Calculated properties

CuPt-ordered Ga2PAs in R3m by DFT-LDA (remark: doubtful: it includes the strain energy of another functional's geometry) -> formation energy -0.36 eV per atom
Hf4CoIr3Sb4 in P-43m, Te substituting for Sb, 1 in 8 by rev-vdW-DF2 (remark: doubtful: it includes the strain energy of another functional's geometry) -> substitution energy 1.31 eV
Fe1 Ni2 in P2/m, (001) surface, 6.0 Å thick by r²SCAN -> density of states within about 0.2 eV of the Fermi level 0.878 states/eV per atom, spin polarisation near the Fermi level -67.26 %, largest spin moment on one atom 3.104 μB
alpha-SnS in Pnma, sheet, 2 layers by DFT-LDA (remark: doubtful) -> theoretical band gap 1.12 eV [expt.: SnS (orthorhombic monolayer, Pnma): optical gap 1.4 eV (monolayer, UV-visible absorption)]
Ge3 O8 Ti1 in C2/m, N replacing O (site 2 of 3), N doping level: 4.17% by GGA-PBEsol -> net spin moment of the cell 1 μB
ordered AlP0.6As0.4 in Imm2, (100) surface, 7.9 Å thick by vdW-DF-cx (remark: doubtful: it includes the strain energy of another functional's geometry) -> surface energy 1.02 J/m²
SnS2 in I-42d by GGA-PBEsol -> formation energy -0.32 eV per atom [expt.: SnS2 (P-3m1): formation enthalpy -40 kcal/mol (298 K)]
Ag1 In1 Sn1 in P3m1, (11-20) surface, 5.1 Å thick by GGA-PBE -> work function 4.10 eV